Simulation summary

Q: What does GGA-PBEsol give for hexagonal AlNiTa (space group P-6m2) (remark: without LO-TO splitting)?
A: The maximum zone-center phonon frequency (no LO-TO splitting) is 387 cm^-1.

Q: What does SevenNet-0 (machine-learned potential) give for trigonal InB<sub>2</sub>P<sub>3</sub> (space group P3m1) (remark: doubtful: the cell is unstable against strain in DFT)?
A: The G<sub>VRH</sub> is 10.13 GPa, the VRH Young's modulus is 29.12 GPa, the elastic constant C<sub>11</sub> is 134.9 GPa, the elastic constant C<sub>12</sub> is 96.35 GPa, the elastic constant C<sub>13</sub> is 42.22 GPa and the elastic constant C<sub>33</sub> is 97.71 GPa.

Task: estimate the r2SCAN meta-GGA result for tetragonal W<sub>3</sub>Ge (space group P4/mmm) (lattice parameters set to V<sub>3</sub>Ge values).
Answer: mean density of states in a window of roughly ±0.2 eV centred on E<sub>F</sub> 0.585 states/eV per atom, Fermi velocity averaged over the Fermi surface 5.941 10⁵ m/s, Drude plasma energy ħω_p averaged over directions 7.225 eV, basal-plane Drude plasma energy ħω_p 7.332 eV, unscreened plasma frequency along c 7.008 eV and orientation-averaged ρλ product 6.689 10⁻¹⁶ Ω m²

Q: What does DFT-LDA give for tetragonal Nb<sub>2</sub>Ge<sub>3</sub> (space group I4/mmm)?
A: The E<sub>f</sub> is -0.3 eV atom⁻¹.

Q: What does HSE06 hybrid DFT give for tetragonal SnCd<sub>2</sub>GeP<sub>4</sub> (space group I-4) ((100) biaxial strain, ε = +1.2%)?
A: The lattice parameter c is 11.36 Å, the crystal density is 4.623 g/cc, the mean NN distance is 2.429 Å, the shortest Sn–neighbor distance in the first coordination shell is 2.522 Å, the distance from Sn to its farthest first-shell neighbor is 2.526 Å and the ε<sub>⊥</sub> (normal to the (100) plane) is -1.244 %.

Task: estimate the CHGNet 0.3.0 (machine-learned potential) result for inverse perovskite SnCa<sub>3</sub>O (-1.5% [111] uniaxial strain).
Answer: mean atomic volume 23 Å^3/atom
In the lab, unstrained SnCa3O (Pm-3m) shows a volume of 22.59 Å³/atom (diffraction).

Task: estimate the r2SCAN meta-GGA result for La2Rh (space group R-3m) (-2.4% biaxial strain in the (0001) plane).
Answer: mean atomic volume 32 Å^3/atom

Q: What does r²SCAN-L give for tetragonal Co<sub>4</sub>SiGe (space group P4/mmm) (remark: doubtful)?
A: The magnetic moment per atom is 0.1 Bohr magnetons per atom.

Task: estimate the PET-OMAD-S (machine-learned potential) result for rhombohedral SbInSe<sub>2</sub> (space group R3m) (lattice parameters set to AlInSe<sub>2</sub> values) (remark: without LO-TO splitting).
Answer: maximum zone-center phonon frequency (no LO-TO splitting) 194 cm^-1

Q: What does GGA-PBEsol give for rhombohedral RuLaBa<sub>2</sub>O<sub>6</sub> (space group R-3) ((0001) biaxial strain, ε = -0.75%) (remark: not the ground state)?
A: The largest on-site spin moment is 1.663 Bohr magnetons, the energy difference ΔE with respect to the unstrained lattice is 0.970 meV/atom and the half-trace of the in-plane stress tensor (compression negative) is -1.329 GPa.
Experimentally, unstrained RuLaBa2O6 (P-1) has an ordered moment of 1.96 μB (powder, for Ru, neutron diffraction).

Q: What does r2SCAN meta-GGA give for cubic SnNi<sub>3</sub>N (space group Pm-3m) ((111) biaxial strain, ε = +1.5%) (remark: without LO-TO splitting)?
A: The maximum zone-center phonon frequency (no LO-TO splitting) is 496 cm^-1.

Q: What does r2SCAN meta-GGA give for trigonal AlCdRbBr<sub>6</sub> (space group P312)?
A: The mean atomic volume is 35 Å^3/atom.

Task: estimate the TM result for orthorhombic AlAg<sub>2</sub>Sr<sub>2</sub> (space group Immm).
Answer: mean density of states in a window of roughly ±0.2 eV centred on E<sub>F</sub> 0.545 states/eV per atom

Task: estimate the r2SCAN meta-GGA result for LiHg2BSe4 (space group I-4) (+3% biaxial strain in the (001) plane).
Answer: lattice parameter a 5.902 Å, lattice parameter c 10.82 Å, crystal density 6.475 g/cc, mean NN distance 2.297 Å, shortest Li–neighbor distance in the first coordination shell 2.510 Å and distance from Li to its farthest first-shell neighbor 2.510 Å

Q: What does GGA-PBEsol give for monoclinic ZnGaLa (space group C2/m)?
A: The lowest optical phonon frequency at Γ (imaginary shown as negative) is 63.86 cm^-1, the electron-phonon mass enhancement parameter λ is 0.295 and the mean free path l<sub>e</sub> of conduction electrons at 300 K is 6.782 nm.

Task: estimate the HSE06 hybrid DFT result for SnSe2 (space group C2221).
Answer: calculated minimum vertical band gap 1.867 eV
As measured, SnSe2 (P-3m1) has a smallest direct gap of 1.62 eV (optical measurement).

Task: estimate the r²SCAN0 result for trigonal B<sub>3</sub>PAsSb (space group P3m1).
Answer: calculated bandgap energy 1.9 eV

Task: estimate the r2SCAN meta-GGA result for tetragonal InSc<sub>2</sub>YN<sub>4</sub> (space group P4mm) ((001) biaxial strain, ε = +0.75%).
Answer: lattice parameter a 3.319 Å, lattice parameter c 9.277 Å, crystal density 5.682 g/cc, mean NN distance 2.239 Å, shortest In–neighbor distance in the first coordination shell 2.288 Å and distance from In to its farthest first-shell neighbor 2.530 Å

Task: estimate the HSE06 hybrid DFT result for GaSb3STe5 (space group R3m) (at 1 GPa).
Answer: calculated bandgap energy 0.0 eV

Q: What does SOGGA give for La2RuPtSi6 (space group Amm2)?
A: The E<sub>f</sub> is -0.9 eV atom⁻¹.

Task: estimate the r²SCAN+rVV10 result for tetragonal Ru<sub>5</sub>NiFe<sub>2</sub> (space group I4/mmm).
Answer: mean density of states in a window of roughly ±0.2 eV centred on E<sub>F</sub> 1.174 states/eV per atom

Task: estimate the GGA-PBEsol result for In3NbO4 (space group Imm2) (remark: doubtful).
Answer: CBM effective mass 0.60 m_0

Task: estimate the GGA-PBEsol result for tetragonal GaIn<sub>2</sub>Zr (space group I4/mmm) (at 1.5 GPa).
Answer: mean density of states in a window of roughly ±0.2 eV centred on E<sub>F</sub> 0.295 states/eV per atom and Fermi velocity averaged over the Fermi surface 7.303 10⁵ m/s

Q: What does HSE06 hybrid DFT give for Ga5P2As2Sb (space group R3m)?
A: The calculated minimum vertical band gap is 0.500 eV.